Calculated properties

We ran HSE on Sb substituting for Ru (SbRu) (site 2 of 3) in Ca2Ru3O8 in No. 1 (sublattice concentration 1/6) and found that its theoretical widest gap near the Fermi level is 1.018 eV, its theoretical gap between filled and empty levels is 1.018 eV, its net spin moment of the cell is 5 μB and its largest spin moment on one atom is 1.249 μB.
We ran HSE on MgMnIn4S8 in No. 160 (remark: not the ground state) and found that its theoretical widest gap near the Fermi level is 1.043 eV, its theoretical gap between filled and empty levels is 1.043 eV and its largest spin moment on one atom is 4.547 μB.
When Mg substituting for In (MgIn) (site 4 of 6) in In6GaPAs6 in No. 44 (sublattice concentration 1/12) is calculated with r2SCAN+D3(BJ), the theoretical widest gap near the Fermi level is 0.422 eV and the theoretical gap between filled and empty levels is 0.000 eV.
When CaGeTe2 in No. 6 is calculated with GGA-PBEsol, the theoretical widest gap near the Fermi level is 0.921 eV and the theoretical gap between filled and empty levels is 0.921 eV.
We ran HSE06+D3(BJ) on neutral Cu in an interstitial position (Cu_i) in ordered Hf0.5Ti0.5S1.25Se0.75 in No. 6 (simulation box of 24 atoms) and found that its theoretical widest gap near the Fermi level is 0.359 eV and its theoretical gap between filled and empty levels is 0.000 eV.
When Li substituting for Cu in a sheet of CuGeO3 (1 in 6) is calculated with optPBE-vdW, the theoretical widest gap near the Fermi level is 0.950 eV and the theoretical gap between filled and empty levels is 0.000 eV.
We ran DD-r2SCANH on Ba3MnSn2O9 in No. 164 and found that its theoretical widest gap near the Fermi level is 2.315 eV, its theoretical gap between filled and empty levels is 2.315 eV and its largest spin moment on one atom is 2.763 μB.
We ran CAM-B3LYP on LiScPdGe in No. 216 and found that its theoretical widest gap near the Fermi level is 2.781 eV and its theoretical gap between filled and empty levels is 2.781 eV.
When MgCd5S2Te4 in No. 1 is calculated with r²SCAN, the theoretical widest gap near the Fermi level is 0.883 eV and the theoretical gap between filled and empty levels is 0.883 eV.
When Pb5Sn3SSe7 in No. 6 is calculated with HSE, the theoretical widest gap near the Fermi level is 0.441 eV and the theoretical gap between filled and empty levels is 0.441 eV.
When neutral Zn on the Cd site (ZnCd) in ordered Mg0.25Cd0.25Zn0.5Se in No. 25 (simulation box of 32 atoms) is calculated with B3LYP, the theoretical widest gap near the Fermi level is 2.567 eV and the theoretical gap between filled and empty levels is 2.567 eV.
When Cu substituting for Zn (CuZn) (site 2 of 5) in Cd2Zn5Te7 in No. 1 (sublattice concentration 1/10) is calculated with HSE, the theoretical widest gap near the Fermi level is 1.780 eV and the theoretical gap between filled and empty levels is 0.000 eV.
We ran HSE on Pt substituting for Pd in pyrite-type PdN2 in Pa-3 (1 in 16) and found that its theoretical widest gap near the Fermi level is 0.766 eV and its theoretical gap between filled and empty levels is 0.766 eV.
When undoped AlSb (F-43m) is measured, the band gap is 1.65 eV (300 K). When Re substituting for Al in AlSb in F-43m (1 in 16) is calculated with r²SCAN, the theoretical widest gap near the Fermi level is 0.781 eV and the theoretical gap between filled and empty levels is 0.781 eV.
When ZnSiP2 (chalcopyrite, I-42d) is measured, the band gap is 2.13 eV (300 K, pseudodirect, undoped). When Ir substituting for Si (IrSi) in chalcopyrite-type zinc silicon diphosphide (sublattice concentration 1/10) is calculated with r²SCAN, the theoretical widest gap near the Fermi level is 0.571 eV and the theoretical gap between filled and empty levels is 0.055 eV.
When CaF2 (Fm-3m) is measured, the band gap is 11.8 eV (indirect). When alpha-calcium difluoride is calculated with MN15-L, the theoretical widest gap near the Fermi level is 6.715 eV and the theoretical gap between filled and empty levels is 6.715 eV.
We ran GGA-PBEsol on a neutral K vacancy defect (VK) in K2NaCoN6O12 in No. 202 (simulation box of 44 atoms) and found that its theoretical widest gap near the Fermi level is 2.515 eV and its theoretical gap between filled and empty levels is 0.000 eV.
We ran B3LYP on a neutral Se vacancy defect (VSe) in CdHg2SeTe2 in No. 8 (simulation box of 36 atoms) and found that its theoretical widest gap near the Fermi level is 1.556 eV and its theoretical gap between filled and empty levels is 1.556 eV.
In experiments on SnO2 (P42/mnm), the band gap is 3.47 eV (298 K). We ran DD-RSH-CAM on pyrite-type tin(IV) oxide and found that its theoretical widest gap near the Fermi level is 3.597 eV and its theoretical gap between filled and empty levels is 3.597 eV.
We ran HSE on Lu substituting for In (LuIn) in 3R-copper indium oxide (sublattice concentration 1/7) and found that its theoretical widest gap near the Fermi level is 1.942 eV and its theoretical gap between filled and empty levels is 1.942 eV.
We ran HSE on Ga substituting for Zn (site 1 of 2) in CdZn4O5 in I-4m2 (1 in 20) and found that its theoretical widest gap near the Fermi level is 1.696 eV and its theoretical gap between filled and empty levels is 0.000 eV.
We ran r²SCAN on ordered AlAs0.75Sb0.25 in No. 8 and found that its theoretical widest gap near the Fermi level is 1.540 eV and its theoretical gap between filled and empty levels is 1.540 eV.
When GeCu2O4 (I41/amd) is measured, the ordered moment is 0.89 μB (for Cu, 2 K, neutron powder diffraction). When GeCu2O4 in No. 15 is calculated with B3PW91, the theoretical widest gap near the Fermi level is 3.079 eV, the theoretical gap between filled and empty levels is 3.079 eV and the largest spin moment on one atom is 0.713 μB.
Experiment gives undoped AgAlO2 (orthorhombic β, Pna21) a band gap of 2.95 eV. When Mo substituting for Ag (MoAg) in 2H-silver aluminium oxide (sublattice concentration 1/8) is calculated with TPSSh, the theoretical widest gap near the Fermi level is 0.407 eV, the theoretical gap between filled and empty levels is 0.407 eV, the net spin moment of the cell is 5 μB and the largest spin moment on one atom is 3.337 μB.